DFT results

chalcopyrite silver indium diselenide was studied in r2SCAN+rVV10, where its ΔE_f equals -0.5 eV per atom. Experiment gives it a formation enthalpy of -241.8 kJ/mol.
A (001) slab of Rh2KAs2 (I4/mmm) was studied in DFT-r2SCAN, where its specific surface energy equals 0.4 J/m^2.
MoTmO4 (P-1) was studied in DFT-r2SCAN, where its volume equals 13 Å^3/atom.
In4Pd17Se4 (I4/m) was studied in DFT-r2SCAN, where its ΔE_f equals -0.4 eV per atom.
epsilon-FeSi (P213) was studied in r2SCANh, where its theoretical minimum direct energy gap equals 0.38 eV, its D_calc equals 6.26 g/cm³ and its formation energy ΔE_cp relative to the most competing phases equals 25 meV/atom. Measurements on FeSi (P213) find a smallest direct gap of 0.07 eV (cubic FeSi (B20), single crystal, 7 K, spectroscopic ellipsometry) and a density of 6.162 g/cm³ (X-ray).
Within DFT-r2SCAN, TlZr3S (Cmcm) is found to have a ΔE_f of -0.9 eV per atom.
CuTi2N (P6_3/mmc) was studied in DFT-r2SCAN, where its shear modulus equals 63 GPa and its tensile modulus equals 169 GPa.
Within DFT-r2SCAN, a (10-11) slab of Au6Pd (R-3m) is found to have a specific surface energy of 1.1 J/m^2.